BaPbF6 (R-3m) / MACE-MPA-0 (machine-learned potential) / average volume per atom: 17 Å^3/atom [expt.: volume = 15.08 Å³/atom (diffraction)]